{"compound": "corundum-type In2O3", "space_group": "R-3c", "system": "(0001) surface, film thickness 7.4 Å", "method": "revPBE", "E_vac − E_VBM [eV]": 6.77, "experiment": "In2O3 (Ia-3): ionisation energy = 8.15 eV"}
{"compound": "beta-ThCl4", "system": "(110) surface, film thickness 14.9 Å", "method": "HSE03", "E_vac − E_VBM [eV]": 8.98}
{"compound": "TlSe-type TlInTe2", "space_group": "I4/mcm", "system": "(101) surface, 8.1 Å film", "method": "LDA", "E_vac − E_VBM [eV]": 4.91}
{"compound": "BiSbSeTe2", "space_group": "P2/m", "system": "isolated sheet, 1-layer slab", "method": "PBE+D3(BJ)", "E_vac − E_VBM [eV]": 5.08}
{"compound": "beta-Y2Si2O7", "space_group": "C2/m", "system": "(110) surface, 5.4 Å film", "method": "PBE0@PBE", "E_vac − E_VBM [eV]": 7.85}
{"compound": "orthorhombic MgGeN2", "space_group": "Pna21", "system": "(010) surface, 13.3 Å film", "method": "LDA", "E_vac − E_VBM [eV]": 5.79}
{"compound": "Al2GeSiO7", "space_group": "Cm", "system": "(010) surface, film thickness 3.9 Å", "method": "WC", "E_vac − E_VBM [eV]": 5.69}
{"compound": "HfSiC2", "space_group": "R3m", "system": "(11-20) surface, film thickness 9.9 Å", "method": "HSE06@PBE", "E_vac − E_VBM [eV]": 4.12}
{"compound": "HfSe2", "system": "isolated sheet", "method": "vdW-DF-cx", "E_vac − E_VBM [eV]": 5.70}
{"compound": "HfGeO4", "space_group": "I41/a", "system": "(001) surface, film thickness 7.9 Å", "method": "PBE0@PBE", "E_vac − E_VBM [eV]": 9.19}
{"compound": "MgZnO2", "space_group": "P4/mmm", "system": "(110) surface, film thickness 10.6 Å", "method": "PBE+D3", "E_vac − E_VBM [eV]": 4.62}
{"compound": "In3PAsSb", "space_group": "Cm", "system": "(010) surface, film thickness 8.9 Å", "method": "PBE", "E_vac − E_VBM [eV]": 4.88}
{"compound": "MgSnAs2", "space_group": "R3m", "system": "(11-20) surface, 6.5 Å film", "method": "RPBE", "E_vac − E_VBM [eV]": 4.80}
{"compound": "InSbSeTe2", "space_group": "R3m", "system": "sheet, 2 layers", "method": "r2SCAN", "remark": "doubtful", "E_vac − E_VBM [eV]": 4.51}
{"compound": "Janus SnSSe", "space_group": "P3m1", "system": "sheet, 2 layers", "method": "PBE+D3(BJ)", "remark": "doubtful", "E_vac − E_VBM [eV]": 6.36}
{"compound": "MgCdZn2O4", "space_group": "Cm", "system": "(010) surface, film thickness 6.7 Å", "method": "HSE06@PBE", "E_vac − E_VBM [eV]": 7.13}
{"compound": "baddeleyite-type HfO2", "system": "(010) surface, film thickness 7.8 Å", "method": "PBE", "E_vac − E_VBM [eV]": 3.78}
{"compound": "InAs", "system": "(110) slab, about 13 Å thick, with antimony in place of the outermost arsenic", "method": "HSE06@PBE", "E_vac − E_VBM [eV]": 4.83}
{"compound": "MgScGaO4", "space_group": "R3m", "system": "(11-20) surface, 4.9 Å film", "method": "PBEsol", "E_vac − E_VBM [eV]": 5.63}
{"compound": "zinc-blende CdS", "system": "(110) surface, film thickness 4.1 Å", "method": "HSEsol", "E_vac − E_VBM [eV]": 6.69, "experiment": "CdS (phase not stated): ionisation energy = 6.7 eV (single crystal, (110) face, 1x1 surface)"}
{"compound": "berndtite (SnS2)", "space_group": "P-3m1", "system": "isolated sheet, layer count 2", "method": "PBE+D3", "E_vac − E_VBM [eV]": 6.73, "experiment": "SnS2 (P-3m1): ionisation energy = 6.44 eV (single crystal, 300 K, slight surface contamination, possible band bending, XPS)"}
{"compound": "HgZnTe2", "space_group": "R3m", "system": "(11-20) surface, film thickness 8.9 Å", "method": "PBEsol", "E_vac − E_VBM [eV]": 5.10}
{"compound": "Al4PAs3", "space_group": "Cm", "system": "(010) surface, 10.0 Å film", "method": "LDA", "E_vac − E_VBM [eV]": 5.48}
{"compound": "TiO2(B)", "space_group": "C2/m", "system": "(001) surface, 12.5 Å film", "method": "HSE06", "E_vac − E_VBM [eV]": 7.91, "experiment": "TiO2 (P42/mnm): ionisation energy = 7.57 eV (single crystal, (001) face, UPS work function plus XPS valence-band edge)"}